Computed values

## rock-salt tin selenide [Fm$\bar{3}$m, No. 225]
DFT-PBEsol results
atomic volume: 26.4 Å³/atom
measured: volume 27.27 Å³/atom (diffraction)

## Y$_{3}$Ru$_{2}$Au [P4/mmm, No. 123]
r2SCAN+D3(BJ)+SOC results
atomic volume: 20.3 Å³/atom

## indium niobate [P2/c, No. 13]
DFT (r2SCAN) results
atomic volume: 12.1 Å³/atom
measured: volume 11.96 Å³/atom (diffraction)

## Ti4Fe5Ga [P4/mmm]
DFT (r2SCAN) results
atomic volume: 12.4 Å³/atom

## Y$_{4}$RuNi$_{3}$ [P4/mmm, No. 123]
DFT-PBEsol results
atomic volume: 18.6 Å³/atom

## Rb$_{2}$LiMnH$_{6}$ [P$\bar{3}$m1, No. 164]
DFT (r2SCAN) results
atomic volume: 14.7 Å³/atom

## Cu2HgSiS2Te2 [Fmm2]
PET-MAD-S 1.6 (machine-learned potential) results
atomic volume: 23.6 Å³/atom

## Zr$_{2}$Nb$_{2}$BiSb [Cmcm, No. 63]
DFT (r2SCAN) results
atomic volume: 21.8 Å³/atom

## Ga$_{2}$InB$_{3}$AsSb$_{5}$ [Pmm2, No. 25]
DFT (r2SCAN) results
atomic volume: 23.2 Å³/atom

## AlGa3Ge4Se4 [Pm]
r2SCAN+D3(BJ) results
atomic volume: 24.1 Å³/atom

## Ba$_{2}$MgS$_{2}$I$_{2}$ [I4/mmm, No. 139]
N12 results
atomic volume: 31.1 Å³/atom

## FrGaSSe [P$\bar{1}$, No. 2]
DFT (r2SCAN) results
atomic volume: 34.3 Å³/atom

## In4AlP2As3 [Cm]
PET-OMAD-S (machine-learned potential) results
atomic volume: 25.9 Å³/atom

## CuAg$_{5}$ZnO$_{8}$ [Immm, No. 71]
MACE-MPA-0 (machine-learned potential) results
atomic volume: 15.5 Å³/atom

## NbPtAg4 [P2/m]
DFT (r2SCAN) results
atomic volume: 16.9 Å³/atom

## La5IrGa2 [Pbam]
DFT-PBEsol results
atomic volume: 28.2 Å³/atom

## BeZnGe$_{2}$As$_{4}$ [I$\bar{4}$, No. 82]
DFT-PBEsol results
atomic volume: 21.0 Å³/atom

## Sc$_{2}$C$_{3}$N$_{6}$ [R32, No. 155]
PET-OMAD-S (machine-learned potential) results
atomic volume: 13.5 Å³/atom

## RuCo$_{6}$ [R$\bar{3}$, No. 148]
DFT (r2SCAN) results
atomic volume: 11.4 Å³/atom

## NbV5 [P2/m]
DFT (r2SCAN) results
atomic volume: 14.1 Å³/atom

## scheelite-type strontium chromate
hybrid DFT (HSE06) results
atomic volume: 13.9 Å³/atom
measured: SrCrO4 (P21/c): volume 14.26 Å³/atom (diffraction)

## Ac4Cu2Ag2O4SeS3 [Fmm2]
DFT (r2SCAN) results
atomic volume: 19.8 Å³/atom

## ScRhCoSi$_{2}$ [I$\bar{4}$m2, No. 119]
DFT (r2SCAN) results
atomic volume: 14.5 Å³/atom

## MgHgPbSiP$_{4}$ [I$\bar{4}$, No. 82]
r2SCAN0 results
atomic volume: 23.2 Å³/atom

## LaAg$_{2}$Sn$_{2}$ [I4/mmm, No. 139]
PET-OMAD-S (machine-learned potential) results
atomic volume: 23.8 Å³/atom

## CuAuInAlTe4 [C2]
DFT (r2SCAN) results
atomic volume: 30.1 Å³/atom

## Cs2HOCl [P21/m]
MACE-MPA-0 (machine-learned potential) results
atomic volume: 29.9 Å³/atom

## ordered Ga$_{0.4}$Al$_{0.6}$Sb$_{0.2}$P$_{0.8}$ [Cm, No. 8]
DFT (r2SCAN) results
atomic volume: 21.9 Å³/atom

## Pt$_{2}$Ni [I4$_{1}$/amd, No. 141]
MEAM (force field) results
atomic volume: 13.8 Å³/atom

## SrIn2P2 [R-3m]
DFT (r2SCAN) results
atomic volume: 26.4 Å³/atom
measured: SrIn2P2 (P63/mmc): volume 25.86 Å³/atom (90 K, diffraction)

## Ca$_{3}$In$_{4}$O$_{9}$ [R32, No. 155]
SevenNet-0+D3(BJ) (machine-learned potential) results
atomic volume: 14.0 Å³/atom

## Y$_{2}$AuZn [Fm$\bar{3}$m, No. 225]
DFT-PBEsol results
atomic volume: 22.1 Å³/atom